First-principles data

| Compound | Space group | Functional | Volume [Å³ per atom] | lab value |
|---|---|---|---|---|
| Na₁₀Ni₇Al₁₂O₃₆ | #12 | HSE06 | 10.0 | - |
| Ni2SbP | P21/c | r2SCAN+rVV10 | 14.5 | - |
| BBi | #2 | r2SCAN+rVV10 | 21.2 | - |
| FeN | #131 | r²SCAN | 10.8 | FeN (F-43m): volume 9.99 Å³/atom (diffraction) |
| Ba₅Ti₂Re₂O₁₃ | #63 | r²SCAN | 13.8 | - |
| Ga₃S₄ | #166 | r2SCAN+rVV10 | 18.5 | - |
| Cu₂As | #225 | r2SCAN+rVV10 | 14.9 | Cu2As (P4/nmm): volume 14.21 Å³/atom (diffraction) |
| Al₂O₂(CO₃) | #4 | r2SCAN+rVV10 | 11.2 | - |
| Mo₃GeAs₄ | #118 | r2SCAN+rVV10 | 16.0 | - |
| AgZrO₃ | #4 | r²SCAN | 12.6 | - |
| Hf3Fe3Ga2Si | P-62m | r²SCAN | 15.4 | - |
| Ta₃Ni₂Ga | #12 | r²SCAN | 14.5 | - |
| MgRu | C2 | r²SCAN | 16.0 | - |
| Sc₂W | #227 | r²SCAN | 21.0 | - |
| Mn2MoO6 | P-1 | r2SCAN+U | 11.8 | - |
| Ag₃Sb | #221 | r2SCAN+rVV10 | 18.9 | Ag3Sb (Pmm2): volume 18.69 Å³/atom (diffraction) |